Computed values

At the GGA-PBEsol level, orthorhombic Ni2 Pd3 Pt1 Si3 (Amm2) (+2% [001] uniaxial strain) shows an atomic volume of 13 Å³/atom.

According to LDA, cubic Cd1 Na2 Si1 (F-43m) has an atomic volume of 19 Å³/atom.

At the GGA-PBEsol level, Ag4AsF (R-3m) shows an atomic volume of 17 Å³/atom.

Measurements on ZnTe (F-43m) find a volume of 28.22 Å³/atom (diffraction). At the GGA-PBEsol level, rock-salt zinc telluride shows an atomic volume of 23 Å³/atom.

According to GGA-PBE, rhombohedral Ge1 Se2 Sn1 (R-3m) has an atomic volume of 25 Å³/atom.

Experimentally, unstrained SiO2 (P3121) has a volume of 12.56 Å³/atom (diffraction). According to non-SCC DFTB (tight binding), SiO2 (Ima2) (+0.5% biaxial strain in the (001) plane) has an atomic volume of 17 Å³/atom.

At the PET-OMat-S (machine-learned potential) level, MnFePt6 (P4/mmm) shows an atomic volume of 15 Å³/atom.

Experimentally, ZnS (8-layer polytype, P63mc) has a volume of 19.71 Å³/atom (diffraction). According to GGA-PBE, rock-salt ZnS (Fm-3m) has an atomic volume of 17 Å³/atom.

Measurements on unstrained Te (P3121) find a volume of 33.94 Å³/atom (diffraction). At the optB86b-vdW level, trigonal Te (P3221) (-1% uniaxial strain along [1-100]) shows an atomic volume of 33 Å³/atom.

At the vdW-DF-cx level, MoSSe (P-6m2) shows an atomic volume of 19 Å³/atom.

According to GGA-PBEsol, rhombohedral LiInTe₂ (lithium indium telluride) (R3m) has an atomic volume of 32 Å³/atom.

In the lab, HfSiO4 (I41/amd) shows a volume of 10.73 Å³/atom (diffraction). At the PW91 level, cubic HfSiO₄ (hafnium silicate) (F-43m) shows an atomic volume of 24 Å³/atom.